First-principles data

PET-OMAD-S+D3(BJ) (machine-learned potential) run on C12H14N4O6Zn [P-1], at 2 GPa (remark: without LO-TO splitting) finished: highest-frequency Γ mode without LO–TO splitting = 3122 cm⁻¹
r2SCAN+D3(BJ) run on C14H30Cl2N4O8 [P1], at 2 GPa (remark: without LO-TO splitting) finished: highest-frequency Γ mode without LO–TO splitting = 3493 cm⁻¹
DFT (PBEsol) run on tetragonal BaTiO3 [P4mm], +2.4% uniaxial strain along [110] (remark: without LO-TO splitting) finished: highest-frequency Γ mode without LO–TO splitting = 500 cm⁻¹ [measured: unstrained BaTiO3 (P4mm): highest zone-centre phonon = 515 cm⁻¹ (single crystal, Raman)]
PET-OMat-S (machine-learned potential) run on In4NiPd [P4/mmm, No. 123] (remark: without LO-TO splitting) finished: highest-frequency Γ mode without LO–TO splitting = 171 cm⁻¹
PET-OMAD-S (machine-learned potential) run on Ge2Sn9C5 [R3m] (remark: without LO-TO splitting) finished: highest-frequency Γ mode without LO–TO splitting = 705 cm⁻¹
MACE-MPA-0 (machine-learned potential) run on Cu3Ni4Zn [I4/mmm, No. 139] (remark: without LO-TO splitting) finished: highest-frequency Γ mode without LO–TO splitting = 237 cm⁻¹
r2SCAN+D3(BJ) run on CH3Cl [P2_1/c, No. 14], P = 2 GPa (remark: without LO-TO splitting) finished: highest-frequency Γ mode without LO–TO splitting = 3209 cm⁻¹
PET-OMat-S (machine-learned potential) run on AlInTe6Zn3 [R3, No. 146] (remark: without LO-TO splitting) finished: highest-frequency Γ mode without LO–TO splitting = 297 cm⁻¹
MACE-MPA-0 (machine-learned potential) run on Ni3Si5V3W [R3m, No. 160] (remark: without LO-TO splitting) finished: highest-frequency Γ mode without LO–TO splitting = 373 cm⁻¹
rev-vdW-DF2 run on chlorine (Cl) [Cmce, No. 64], P = 6 GPa (remark: without LO-TO splitting) finished: highest-frequency Γ mode without LO–TO splitting = 443 cm⁻¹ [measured: Cl (Cmce) at ambient pressure: highest zone-centre phonon = 540 cm⁻¹ (15 K, Raman spectroscopy)]
PBEsol+D3(BJ) run on Sr4CuAuSb2 [P4/mmm] (remark: without LO-TO splitting) finished: highest-frequency Γ mode without LO–TO splitting = 155 cm⁻¹
DFT (PBEsol) run on dibarium trisilicate (Ba2Si3O8) [P2_1, No. 4], +1.5% equibiaxial strain in (001) (remark: without LO-TO splitting) finished: highest-frequency Γ mode without LO–TO splitting = 1128 cm⁻¹
DFT (PBEsol) run on BIn4P5 [R3m, No. 160] (remark: without LO-TO splitting) finished: highest-frequency Γ mode without LO–TO splitting = 709 cm⁻¹
MACE-MPA-0 (machine-learned potential) run on Al4As4SZn [R3m, No. 160] (remark: without LO-TO splitting) finished: highest-frequency Γ mode without LO–TO splitting = 407 cm⁻¹
PET-MAD-S 1.6 (machine-learned potential) run on CdPbSSe [R-3m, No. 166] (remark: without LO-TO splitting) finished: highest-frequency Γ mode without LO–TO splitting = 239 cm⁻¹
DFT (PBEsol) run on AlBa2PSi [P2_1/m, No. 11] (remark: without LO-TO splitting) finished: highest-frequency Γ mode without LO–TO splitting = 451 cm⁻¹
PET-OMat-S (machine-learned potential) run on Nb2CrRh [P4/mmm] (remark: without LO-TO splitting) finished: highest-frequency Γ mode without LO–TO splitting = 263 cm⁻¹
PET-OMat-S (machine-learned potential) run on NbO9Sr4Ta [P3c1, No. 158] (remark: without LO-TO splitting) finished: highest-frequency Γ mode without LO–TO splitting = 718 cm⁻¹
DFT (PBEsol) run on Hg3STe2 [Imm2] (remark: without LO-TO splitting) finished: highest-frequency Γ mode without LO–TO splitting = 244 cm⁻¹
rVV10 run on C23H11F5Te2S2 [P-1] (remark: without LO-TO splitting) finished: highest-frequency Γ mode without LO–TO splitting = 3167 cm⁻¹
HSE06 hybrid DFT run on Ba2CMo2O5 [P4/mmm, No. 123] (remark: without LO-TO splitting) finished: highest-frequency Γ mode without LO–TO splitting = 714 cm⁻¹
MACE-MPA-0 (machine-learned potential) run on C4HfMoSi2 [P3m1, No. 156] (remark: doubtful: it relaxed to a cell whose proportions differ from the given one's by over 8%; without LO-TO splitting) finished: highest-frequency Γ mode without LO–TO splitting = 729 cm⁻¹
DFT-LDA run on γ-zirconium monohydride [P4_2/mmc, No. 131], +0.8% equibiaxial strain in (001) (remark: without LO-TO splitting) finished: highest-frequency Γ mode without LO–TO splitting = 1360 cm⁻¹
rVV10 run on HgS3Sn2 [I4/mmm, No. 139] (remark: without LO-TO splitting) finished: highest-frequency Γ mode without LO–TO splitting = 180 cm⁻¹
DFT (PBEsol) run on hexagonal chromium disilicide, -0.5% strain applied along the [0001] axis (remark: without LO-TO splitting) finished: highest-frequency Γ mode without LO–TO splitting = 487 cm⁻¹ [measured: CrSi2 (P6222): highest zone-centre phonon = 456 cm⁻¹ (the highest Raman-active mode, at 295 K, by Raman spectroscopy, on a single crystal)]
PET-OMat-S (machine-learned potential) run on Al9CoMoRu [R3, No. 146] (remark: without LO-TO splitting) finished: highest-frequency Γ mode without LO–TO splitting = 420 cm⁻¹
r2SCAN+D3(BJ) run on NaLiV2S4 [P-3m1] (remark: without LO-TO splitting) finished: highest-frequency Γ mode without LO–TO splitting = 460 cm⁻¹
DFT (PBEsol) run on LiRhSi2 [P4/nmm, No. 129] (remark: without LO-TO splitting) finished: highest-frequency Γ mode without LO–TO splitting = 466 cm⁻¹
PET-OMat-S (machine-learned potential) run on AuCaFeSi2 [I-4m2, No. 119] (remark: not the ground state; without LO-TO splitting) finished: highest-frequency Γ mode without LO–TO splitting = 388 cm⁻¹
MACE-MPA-0 (machine-learned potential) run on AlCuO8W2 [P-3m1, No. 164] (remark: without LO-TO splitting) finished: highest-frequency Γ mode without LO–TO splitting = 938 cm⁻¹
SevenNet-l3i5 (machine-learned potential) run on Lu4NO3 [Pm-3m] (remark: without LO-TO splitting) finished: highest-frequency Γ mode without LO–TO splitting = 405 cm⁻¹
PET-OMat-S (machine-learned potential) run on HfN4ScTi2 [P2/m, No. 10] (remark: without LO-TO splitting) finished: highest-frequency Γ mode without LO–TO splitting = 596 cm⁻¹